Hf5Rh2In4 (Pbam): theory against experiment

### Volume
| source | value | notes |
|---|---|---|
| r2SCAN | 20.06 Å³/atom | calculated |
| experiment | 19.88 Å³/atom | diffraction |